compound; space group; system; method; volume [Å3/atom]; experiment
rhombohedral Ni-Cu compound NiCu4; R-3m, No. 166; -; PET-OMat-S (machine-learned potential); 11.5; -
trigonal vanadium molybdenum iodide (VMoI6); P-31m, No. 162; -; rVV10; 35.0; -
monoclinic Ag-Cu-Sn compound Ag3Cu3Sn2; Pm, No. 6; uniaxially strained by +0.75% along [010]; PET-OMAD-S (machine-learned potential); 16.0; -
Pb2SnTiO6; P4/mmm; at 6 GPa; DFT-PBEsol; 12.4; -
trigonal yttrium lead germanide (YPb2Ge2); P-3m1, No. 164; -; DFT (LDA); 26.1; -
rhombohedral ordered Ta0.5Nb1.5CN; R-3m, No. 166; -0.8% (0001) biaxial strain; MACE-MPA-0 (machine-learned potential); 11.1; -
orthorhombic strontium scandium tantalum oxide (Sr2ScTaO6); Amm2, No. 38; -; DFT-PBE; 13.7; -
orthorhombic titanium tin selenide (TiSnSe4); Imma, No. 74; -; PET-MAD-S 1.6 (machine-learned potential); 24.9; -
w-BN; P63mc; +1.5% uniaxial strain along [0001]; non-SCC DFTB (tight binding); 6.5; unstrained BN (F-43m): volume = 5.91 Å³/atom (diffraction)
orthorhombic ordered TiGa0.5Al0.5; Cmmm, No. 65; uniaxially strained by +1.5% along [010]; DFT (r2SCAN); 15.8; -
cubic vanadium platinum silicide (VPtSi); F-43m, No. 216; -; MACE-MPA-0 (machine-learned potential); 16.1; -
antiperovskite AlCTi3; -; -; MACE-MPA-0 (machine-learned potential); 14.3; -
orthorhombic Fe-Co-Ni compound Fe2Co3Ni3; Fmmm, No. 69; uniaxially strained by -3% along [010]; PET-OMat-S (machine-learned potential); 10.9; -
matlockite-type BaFCl; P4/nmm; at 3 GPa; DFT-PBEsol; 21.3; BaFCl (P4/nmm) at ambient pressure: volume = 23.25 Å³/atom (diffraction)
monoclinic ordered Zr0.25Ti0.75O2; Cm, No. 8; -1.5% (010) biaxial strain; rigid-ion Morse (force field); 12.0; -
trigonal ordered Zr0.5Ti0.5SiO4; P3, No. 143; -; rigid-ion Morse (force field); 20.0; -